Calculated properties

1. MgTi2O10As2(100) slab (space group P21/c, monoclinic), against: Si: r2SCAN+rVV10 semi-local DFT ionization potential (IP) 8.65 eV, electron affinity E_ea calculated with a semilocal XC functional 4.90 eV
2. PaInRa2O6 (space group Fm-3m, cubic): r²SCAN atomic volume 16.5 Å³ per atom
3. K2S (space group Amm2, orthorhombic): r2SCAN+rVV10 atomic volume 29.8 Å³ per atom [lab value: K2S (Fm-3m): volume = 33.65 Å³/atom (diffraction)]
4. 4H-SiC: a calculation of effective masses (r2SCAN on HSE06's structure, without spin-orbit coupling) splitting between the top two valence bands at the VBM 0.00 eV
5. ZnPt2(001) slab (space group P2/m, monoclinic): r²SCAN surface energy 1.52 J m⁻²
6. FrSiON (space group Cmce): HSE06 theoretical E_g (direct) 2.99 eV
7. GaZn2CuTe4 (space group Pc, monoclinic): r²SCAN magnetization M 0.00 μB/atom
8. AcSc7In8F48 (space group P-1): r2SCAN0 theoretical energy gap 9.44 eV
9. Y2C3N6 (space group C2/m, monoclinic): r²SCAN volumetric mass density 3.53 g/cc, ΔE vs. competing phases -217 meV per atom, E_coh 6.37 eV/atom
10. Hf3Sc4N8 (space group I4/mmm, tetragonal): r²SCAN E_f -1.93 eV/atom
11. Ga5Os2Si (space group Fmmm, orthorhombic): r²SCAN E_f -0.03 eV/atom
12. RuLaNaH6 (space group F-43m, cubic): r²SCAN ionisation energy of a hydrogen-like donor 104.44 meV, a_B* of a hydrogen-like donor 6.1 angstrom, static relative permittivity ε_r screening a point charge 11.9
13. Ru2VSc (space group Fm-3m, cubic): r²SCAN v_F (rms) 5.51 10⁵ m/s, a-axis plasma energy ħω_p 3.17 eV, unscreened plasma frequency along b 3.17 eV, Drude plasma frequency for E ∥ c 3.17 eV
14. Al12Ir2Ni9CoLa12 (space group Pm, monoclinic): r2SCAN+rVV10 ΔE vs. competing phases 38 meV per atom, density of states at the Fermi level 0.33 per eV per atom
15. BaGeN2 (space group I-42d): HSE06+D3 E_f -0.68 eV/atom
16. MgLi2SiTe4 (space group Pmn21, orthorhombic): derived from HSE06, and from the study of doping limits (r2SCAN, against HSE06's band edges) doping-limit window width 0.70 eV